## ordered Ga$_{0.25}$Al$_{0.75}$P$_{0.25}$As$_{0.75}$ [Amm2, #38], point defect Sn$_\text{As}$ (next to 4 Al), 1 in 18
DFT-HSE06 results
calculated widest gap near the Fermi level: 1.385 eV
calculated gap between filled and empty levels: 0.000 eV

## BiS$_{2}$ [C2/m, #12], point defect I$_\text{S}$ (site 4 of 4), 1 in 24
HISS results
calculated widest gap near the Fermi level: 1.711 eV
calculated gap between filled and empty levels: 1.711 eV
net spin moment of the cell: 1 μB
largest spin moment on one atom: 0.566 μB
observed: BiS2 (monoclinic high-pressure phase, C2/m): band gap = 1.1 eV (powder, UV-Vis-NIR spectroscopy)